Computed values

Compound & Symmetry & System & Theory & Remark & Result & lab value \\
\hline
cotunnite-type zirconium oxide & - & - & PBE0@PBE & - & calculated E$_{g}$ 5.43 eV & ZrO2 (phase not stated): band gap 5.6 eV (nominal reported gap) \\
PbCl2 & Fm-3m & (110) surface, 12.2 Å film & HSE06 & - & electron affinity χ 2.98 eV & - \\
strontium hafnium oxide & #63 & N$_\text{O}$ (site 3 of 3), 4.17% N & PBEsol & - & total spin moment per cell 1 μ_B; largest on-site spin moment 0.472 μ_B & - \\
PdNi$_{3}$ & #59 & (1 0 0) face, 6.3 Å film & PBE & - & surface energy γ 1.62 J m-2 & - \\
Ga$_{4}$Sb$_{3}$Bi & #25 & - & PBE+D3(BJ) & doubtful: it includes the strain energy of another functional's geometry & formation energy per atom -0.07 eV/atom & - \\
tetra-auricupride (CuAu) & - & (1 1 0) face, 6.2 Å film & PET-OMAD-S (machine-learned potential) & - & surface energy γ 1.44 J m-2 & - \\
MnCdBr$_{2}$Cl$_{2}$ & - & nanosheet & PBE & doubtful: it includes the strain energy of another functional's geometry & mixing enthalpy ΔH$_{mix}$ with respect to CdMnCl$_{4}$ and CdMnBr$_{4}$ in the same 2D structure -0.118 meV per atom & - \\
Al$_{5}$P$_{2}$As$_{3}$ & #160 & (11$\bar{2}$0) face, 4.0 Å film & PBE & - & valence band maximum below the vacuum level 5.78 eV & - \\
MgYRu & Cmcm & - & PBEsol & - & density of states within about 0.4 eV of the Fermi energy 0.940 states/eV per atom & - \\
caesium nickel chloride & #194 & - & HSE06 & - & largest on-site spin moment 1.650 μ_B & ordered moment 1.05 μB (for Ni, extrapolated to 0 K) \\
In$_2$GaAlAs$_4$ (indium gallium aluminum arsenide) & Pmm2 & - & LDA & - & V/N 24.8 Å³/atom & - \\
NbTa$_{7}$C$_{2}$N$_{2}$ & #6 & - & PET-OMat-S (machine-learned potential) & - & V/N 13.8 Å³/atom & - \\